Calculated properties

compound & space group & system & functional & calculated band-gap energy [eV] & measured \\
\hline
yttrium cadmium chloride (Y$_4$CdCl$_{12}$) & C2/m & - & r2SCAN+rVV10 & 0.47 & - \\
Hg$_2$Ti$_2$O$_9$P$_2$ & I4/m & start: r²SCAN & GW (G0W0@r2SCAN) & 3.25 & - \\
Ni3In2Ga & P6/mmm & - & DFT (r2SCAN) & 0.00 & - \\
CeLi$_2$Br$_2$Cl$_4$ & C2/m & - & hybrid DFT (HSE06) & 2.28 & - \\
titanium tin oxide (TiSnO$_3$) & R$\bar{3}$ & - & hybrid DFT (HSE06) & 2.51 & band gap 1.82 eV (powder, diffuse reflectance) \\
cubic magnesium fluorozirconate & - & - & hybrid DFT (HSE06) & 9.15 & - \\
BaCdGeS4 & I-4 & - & hybrid DFT (HSE06) & 3.12 & BaCdGeS4 (orthorhombic, Fdd2): band gap 2.58 eV \\
rubidium zinc sulfide (Rb$_2$ZnS$_2$) & Ibam & - & hybrid DFT (HSE06) & 3.73 & - \\
CaHfH$_{12}$P$_6$O$_{12}$ & R$\bar{3}$ & - & DFT (r2SCAN) & 5.92 & - \\
Na2CuGaP2 & Pmmn & - & hybrid DFT (HSE06) & 0.83 & - \\
cesium silver gold iodide (Cs$_4$Ag$_3$AuI$_8$) & Pm & - & hybrid DFT (HSE06) & 3.03 & - \\
LuNO$_2$Cl$_2$ & P$\bar{1}$ & - & hybrid DFT (HSE06) & 4.18 & - \\
rubidium beryllium fluoride (RbBe$_2$F$_5$) & C2 & - & DD-r2SCANH with spin-orbit coupling & 13.91 & - \\
LiSbSe$_2$ & Fd$\bar{3}$m & - & hybrid DFT (HSE06) & 1.57 & - \\
α-tellurium(IV) oxide & P4$_1$2$_1$2 & - & hybrid DFT (HSE06) & 4.14 & optical gap 3.69 eV (from a Tauc plot for an indirect gap, at room temperature, by diffuse reflectance, on a powder) \\
BiTe$_2$Se & Cmcm & - & r2SCAN+rVV10 & 0.00 & - \\
AlSnO$_4$B & Pnma & - & DFT (r2SCAN) & 3.13 & band gap 3.73 eV (powder, UV/Vis diffuse reflectance) \\
In3AlSe5S & Pm & start: HSE06 & GW (G0W0@HSE06) & 1.78 & - \\
KHCl$_2$ & I4/mcm & - & hybrid DFT (HSE06) & 7.01 & - \\
rutile-type zirconium oxide & - & - & DFT-PBEsol & 3.59 & ZrO2 (phase not stated): band gap 5.8 eV (indirect) \\
thallium tantalum selenide (Tl$_3$TaSe$_4$) & I$\bar{4}$3m & - & an optimally tuned hybrid with spin-orbit coupling & 2.58 & - \\
RbTl$_3$Te$_2$O$_6$ & C2 & - & G0W0 with spin-orbit coupling & 3.97 & - \\
GaAlSb2 & Pmc21 & - & hybrid DFT (HSE06) & 1.13 & - \\
ordered Zr$_{0.75}$Ti$_{0.25}$N & R$\bar{3}$m & - & DFT (r2SCAN) & 0.00 & - \\